DFT results

At the Boltzmann equation in r2SCAN level, Ga2SiTe [I-42d] shows a r2SCAN BTE coherent share of κ_lat at 300 K of 0.88 %, a κph anisotropy ratio (max/min, 300 K, r2SCAN-BTE) of 1.12, a lowest principal lattice thermal conductivity at 300 K from the phonon Boltzmann equation with r2SCAN force constants of 10.89 W/m-K, an average frequency-normalised phonon linewidth at 300 K (Boltzmann transport, r2SCAN) of 0.58 % and an avg. lattice thermal conductivity (LTC) at 300 K with the r2SCAN meta-GGA of 11.79 W/m-K.
At the Boltzmann equation in r2SCAN level, O4Pb3 [Pbam, No. 55] shows a r2SCAN BTE coherent share of κ_lat at 300 K of 15.48 %, a ratio of the largest to the smallest principal lattice thermal conductivity at 300 K calculated with r2SCAN of 2.33, a lattice thermal conductivity along the least conductive direction at 300 K (r2SCAN) of 1.28 W/m-K, a mean fractional phonon linewidth ⟨Γ/ω⟩ at T = 300 K from r²SCAN of 6.5 % and an orientation-averaged phonon thermal conductivity at 300 K from r²SCAN Boltzmann transport calculations of 1.92 W/m-K.
According to Boltzmann equation in r2SCAN+rVV10, AlCdSSb [R3m, No. 160] has a r2SCAN BTE coherent share of κ_lat at 300 K of 0.59 %, a κph anisotropy ratio (max/min, 300 K, r2SCAN-BTE) of 1.20, a lowest principal lattice thermal conductivity at 300 K from the phonon Boltzmann equation with r2SCAN force constants of 8.73 W/m-K, an average frequency-normalised phonon linewidth at 300 K (Boltzmann transport, r2SCAN) of 1.13 % and an orientation-averaged phonon thermal conductivity at 300 K from r²SCAN Boltzmann transport calculations of 9.90 W/m-K.
According to Boltzmann equation in r2SCAN+rVV10, Pt3Se4 [R-3m, No. 166] has a r2SCAN BTE coherent share of κ_lat at 300 K of 0.65 % and an average frequency-normalised phonon linewidth at 300 K (Boltzmann transport, r2SCAN) of 0.38 %.
At the Boltzmann equation in r2SCAN level, double perovskite Ba2O6ScTa shows a r2SCAN BTE coherent share of κ_lat at 300 K of 4.90 %, a κph anisotropy ratio (max/min, 300 K, r2SCAN-BTE) of 1.00, a lattice thermal conductivity along the least conductive direction at 300 K (r2SCAN) of 7.53 W/m-K, an average frequency-normalised phonon linewidth at 300 K (Boltzmann transport, r2SCAN) of 1.79 % and an orientation-averaged phonon thermal conductivity at 300 K from r²SCAN Boltzmann transport calculations of 7.53 W/m-K.
At the Boltzmann equation in r2SCAN level, Cu2GeHgS3Se [Cm, No. 8] shows a r2SCAN BTE coherent share of κ_lat at 300 K of 7.05 %, a κph anisotropy ratio (max/min, 300 K, r2SCAN-BTE) of 1.71, a lowest principal lattice thermal conductivity at 300 K from the phonon Boltzmann equation with r2SCAN force constants of 1.05 W/m-K, a mean fractional phonon linewidth ⟨Γ/ω⟩ at T = 300 K from r²SCAN of 3.7 % and an avg. lattice thermal conductivity (LTC) at 300 K with the r2SCAN meta-GGA of 1.49 W/m-K.
According to Boltzmann equation in r2SCAN, Na3OBr [Pm-3m] has a r2SCAN BTE coherent share of κ_lat at 300 K of 11.41 %, a κph anisotropy ratio (max/min, 300 K, r2SCAN-BTE) of 1.00, a lowest principal lattice thermal conductivity at 300 K from the phonon Boltzmann equation with r2SCAN force constants of 2.09 W/m-K, an average frequency-normalised phonon linewidth at 300 K (Boltzmann transport, r2SCAN) of 5.54 % and an avg. lattice thermal conductivity (LTC) at 300 K with the r2SCAN meta-GGA of 2.09 W/m-K.
Measurements on MgO3Si (enstatite, Pbca) find a thermal conductivity of 4.47 W/(m K) (293 K). According to Boltzmann equation in r2SCAN, high-temperature clinoenstatite (MgO3Si) has a r2SCAN BTE coherent share of κ_lat at 300 K of 7.44 %, a κph anisotropy ratio (max/min, 300 K, r2SCAN-BTE) of 1.93, a lowest principal lattice thermal conductivity at 300 K from the phonon Boltzmann equation with r2SCAN force constants of 6.26 W/m-K, an average frequency-normalised phonon linewidth at 300 K (Boltzmann transport, r2SCAN) of 1.50 % and an avg. lattice thermal conductivity (LTC) at 300 K with the r2SCAN meta-GGA of 8.42 W/m-K.
Experiment gives In2Te4Zn (I-4) a thermal conductivity of 2.1 W/(m K) (300 K). According to Boltzmann equation in r2SCAN+rVV10, defect chalcopyrite In2Te4Zn has a r2SCAN BTE coherent share of κ_lat at 300 K of 1.45 %, a κph anisotropy ratio (max/min, 300 K, r2SCAN-BTE) of 1.07, a lowest principal lattice thermal conductivity at 300 K from the phonon Boltzmann equation with r2SCAN force constants of 3.37 W/m-K, an average frequency-normalised phonon linewidth at 300 K (Boltzmann transport, r2SCAN) of 1.01 % and an orientation-averaged phonon thermal conductivity at 300 K from r²SCAN Boltzmann transport calculations of 3.53 W/m-K.
At the Boltzmann equation in r2SCAN level, Gd4Te7 [P-4m2] shows a r2SCAN BTE coherent share of κ_lat at 300 K of 8.46 % and an average frequency-normalised phonon linewidth at 300 K (Boltzmann transport, r2SCAN) of 1.21 %.
At the Boltzmann equation in r2SCAN level, MgGa2GeN4 [I-42m] shows a r2SCAN BTE coherent share of κ_lat at 300 K of 0.14 %, a κph anisotropy ratio (max/min, 300 K, r2SCAN-BTE) of 1.00, a lowest principal lattice thermal conductivity at 300 K from the phonon Boltzmann equation with r2SCAN force constants of 89.17 W/m-K, an average frequency-normalised phonon linewidth at 300 K (Boltzmann transport, r2SCAN) of 0.41 %, an orientation-averaged phonon thermal conductivity at 300 K from r²SCAN Boltzmann transport calculations of 89.29 W/m-K and a direction-averaged κL (r2SCAN, 300 K, 20 nm grains) of 10.4 W/m-K.
At the Boltzmann equation in r2SCAN+rVV10 level, GaS6Y3 [Cmc2_1, No. 36] shows a r2SCAN BTE coherent share of κ_lat at 300 K of 6.12 %, a κph anisotropy ratio (max/min, 300 K, r2SCAN-BTE) of 1.39, a lowest principal lattice thermal conductivity at 300 K from the phonon Boltzmann equation with r2SCAN force constants of 3.24 W/m-K, an average frequency-normalised phonon linewidth at 300 K (Boltzmann transport, r2SCAN) of 1.39 % and an orientation-averaged phonon thermal conductivity at 300 K from r²SCAN Boltzmann transport calculations of 4.07 W/m-K.
At the Boltzmann equation in r2SCAN level, Al4CO4 [Cmc2_1, No. 36] shows a r2SCAN BTE coherent share of κ_lat at 300 K of 0.55 %, a κph anisotropy ratio (max/min, 300 K, r2SCAN-BTE) of 1.61, a lowest principal lattice thermal conductivity at 300 K from the phonon Boltzmann equation with r2SCAN force constants of 37.10 W/m-K, a mean fractional phonon linewidth ⟨Γ/ω⟩ at T = 300 K from r²SCAN of 0.4 % and an avg. lattice thermal conductivity (LTC) at 300 K with the r2SCAN meta-GGA of 47.73 W/m-K.
At the Boltzmann equation in r2SCAN+rVV10 level, ordered Hg0.75Zn0.25Te [I-42m, No. 121] shows a r2SCAN BTE coherent share of κ_lat at 300 K of 15.89 % and an average frequency-normalised phonon linewidth at 300 K (Boltzmann transport, r2SCAN) of 7.30 %.
Experiment gives AsB6 (R-3m) a thermal conductivity of 1.2 W/(cm K) (boron carbide type, rhombohedral, 300 K, crystal orientation not reported). According to Boltzmann equation in r2SCAN, AsB6 [R-3m, No. 166] has a r2SCAN BTE coherent share of κ_lat at 300 K of 0.00 %, a κph anisotropy ratio (max/min, 300 K, r2SCAN-BTE) of 1.21, a lowest principal lattice thermal conductivity at 300 K from the phonon Boltzmann equation with r2SCAN force constants of 121.77 W/m-K, an average frequency-normalised phonon linewidth at 300 K (Boltzmann transport, r2SCAN) of 0.20 % and an avg. lattice thermal conductivity (LTC) at 300 K with the r2SCAN meta-GGA of 139.19 W/m-K.
At the Boltzmann equation in r2SCAN+rVV10 level, CdCsSe3Y [Cmcm, No. 63] shows a r2SCAN BTE coherent share of κ_lat at 300 K of 7.09 %, a κ_lat anisotropy (most conductive over least conductive direction) at T = 300 K in r2SCAN with a dispersion correction of 3.04, a κ_lat along the lowest-conductivity axis (T = 300 K, r2SCAN+rVV10) of 0.69 W/m-K, an average frequency-normalised phonon broadening at 300 K from r2SCAN including dispersion interactions of 2.0 % and an orientation-averaged phonon thermal conductivity at 300 K from r²SCAN Boltzmann transport calculations of 1.41 W/m-K.